Crystal & Space group & Case & Method & Remark & Result & measured \\
\hline
cubic Ca$_{2}$Ge & - & - & PET-OMAD-S (machine-learned potential) & - & Hill-averaged shear modulus G$_{H}$ 18.17 GPa; E$_{VRH}$ 45.95 GPa; elastic stiffness constant C$_{11}$ 66.46 GPa; elastic stiffness constant C$_{12}$ 15.56 GPa; elastic stiffness constant C$_{44}$ 14.46 GPa; ω$_{max}$(Γ) of the simulation cell 213.1 1/cm & - \\
BeSTe$_{4}$ & I$\bar{4}$ & - & r²SCAN & - & calculated E$_{g}$ 0.00 eV & - \\
InB$_{2}$P$_{2}$As & P3m1 & - & PET-OMat-S (machine-learned potential) & - & compression modulus 95 GPa & - \\
MgZnO$_{2}$ & P$\bar{6}$m2 & -1% biaxial strain in the (0001) plane & LDA & - & atomic volume 10.6 Å3/atom & - \\
half-Heusler TiNiGe & F$\bar{4}$3m & - & PBE & - & heat of formation -0.69 eV atom⁻¹ & - \\
GaSbBP3 & P3m1 & - & PBE+D3 & - & atomic volume 19.6 Å3/atom & - \\
GaAl2PSb2 & Cm & - & LDA & - & CBM effective mass 0.23 m_0 & - \\
β-NaN$_{3}$ & - & - & r²SCAN & doubtful: the cell's symmetry or starting geometry may have kept it from a lower structure & CBM effective mass 1.51 m_0 & - \\
SrC$_{2}$-I & - & -2% uniaxial strain along [110] & PBEsol & - & calculated E$_{g}$ 1.32 eV & - \\
TaZn2 & Fd-3m & - & r²SCAN & - & electronic DOS in a window of about ±0.2 eV centered on the Fermi energy 0.384 states/eV per atom & - \\
W & Im-3m & - & PBEsol & - & atomic volume 15.7 Å3/atom & volume 15.85 Å³/atom (diffraction) \\
Na2Te & Fm-3m & - & HSE06@PBE & - & calculated smallest direct gap 2.844 eV & - \\
2H delafossite CuInO$_{2}$ & - & at 2 GPa & PBEsol & without LO-TO splitting & highest phonon wavenumber at q = 0 (without LO–TO splitting) 724 1/cm & CuInO2 (3-layer polytype, R-3m) at ambient pressure: highest zone-centre phonon 678 cm⁻¹ (powder, Raman) \\
RuSe2 & Pa-3 & at 6 GPa & PBEsol & - & atomic volume 16.7 Å3/atom & RuSe2 (Pa-3) at ambient pressure: volume 17.41 Å³/atom (diffraction) \\
BaAgTeF & P4/nmm & - & r²SCAN & - & hole effective mass (harmonic mean over directions) 0.523 m_0 & - \\
AlAs & - & -3% uniaxial strain along [110] & GW (G0W0 from PBE) & - & calculated E$_{g}$ 1.78 eV & unstrained AlAs (sphalerite, F-43m): band gap 2.23 eV (298 K) \\
GaBP$_{2}$ & P3m1 & - & GW (G0W0 from LDA) & - & calculated smallest direct gap 1.799 eV & - \\
HfTi$_{2}$CN$_{2}$ & P3m1 & - & r²SCAN & - & electrical resistivity at 300 K 25.8 micro-ohm cm & - \\
Ti & P6/mmm & +1.5% shear strain between [11-20] and [0001] & PBEsol & - & electrical resistivity at 300 K 51.5 micro-ohm cm & unstrained Ti (P63/mmc): resistivity 43 μΩ cm (295 K, bulk pure metal) \\
NaNCO & R3m & - & LDA & - & atomic volume 13.0 Å3/atom & volume 13.93 Å³/atom (diffraction) \\
CdZn$_{2}$Se$_{2}$Te & P3m1 & - & PBE & - & hole effective mass (harmonic mean over directions) 0.176 m_0; Hill-averaged shear modulus G$_{H}$ 20.62 GPa; E$_{VRH}$ 54.06 GPa; elastic stiffness constant C$_{11}$ 78.69 GPa; elastic stiffness constant C$_{12}$ 32.63 GPa & - \\
L12 TaCo3 & Pm-3m & +2% uniaxial strain along [001] & PBEsol & - & electrical resistivity at 300 K 12.4 micro-ohm cm & - \\
InB$_{3}$N$_{4}$ & P$\bar{4}$3m & +1.5% biaxial strain in the (001) plane, other dimensions held & PBE & - & calculated smallest direct gap 3.208 eV & - \\
CaC2 & I4/mmm & +1.6% biaxial strain in the (100) plane & HSE06@PBE & - & calculated smallest direct gap 3.652 eV & - \\